First-principles data

2H-germanium carbide, wurtzite-type initial configuration; GFN1-xTB (tight binding); theoretical minimum direct band gap 2.984 eV
CaSn$_{3}$Se$_{2}$S$_{2}$ in P4/mmm; PET-MAD-S 1.6 (machine-learned potential); formation enthalpy -0.9 eV/atom
MgZnGe$_{2}$O$_{6}$ in R3; GGA-PBEsol; formation enthalpy -1.9 eV/atom
Ba$_{3}$Sn$_{2}$ in P4$_{3}$2$_{1}$2; r²SCAN; unit cell dimension a 6.666 angstrom; lattice constant c 18.06 angstrom; density 5.375 g/cc; average nearest-neighbor distance 3.336 angstrom; minimum first-shell distance around Sn 2.974 angstrom; longest Sn–X distance (X = first-shell neighbor) 2.974 angstrom
D022 TaGa$_{3}$; r²SCAN; atomic volume 16 A^3/atom [measured: volume 16.05 Å³/atom (diffraction)]
Nb$_{3}$WC$_{2}$ in Cm, [001] axis strained uniaxially by +1%; GGA-PBE; electronic DOS in a window of about ±0.2 eV centered on the Fermi energy 0.398 states/eV per atom
Al$_{2}$NP in P3m1, (0001) in-plane biaxial strain of +0.75%; GGA-PBE; (0001) out-of-plane strain -0.369 %
α-cadmium sulfate, (100) in-plane biaxial strain of +1%; GGA-PBE (remark: doubtful); hole conductivity effective mass (directional harmonic mean) 7.274 mₑ